Calculated properties

| Crystal | Space group | Theory | Mean atomic volume [A^3/atom] | observed |
|---|---|---|---|---|
| Al2NP | P3m1 | PET-OMat-S (machine-learned potential) | 15.2 | - |
| Ag2S | Cmcm | PBEsol | 19.3 | Ag2S (P21/c): volume 18.93 Å³/atom (diffraction) |
| LaIn3 | Pm-3m | PBE | 27.6 | - |
| Hf3N2O3 | Cmcm | MACE-MPA-0+D3(BJ) (machine-learned potential) | 14.0 | - |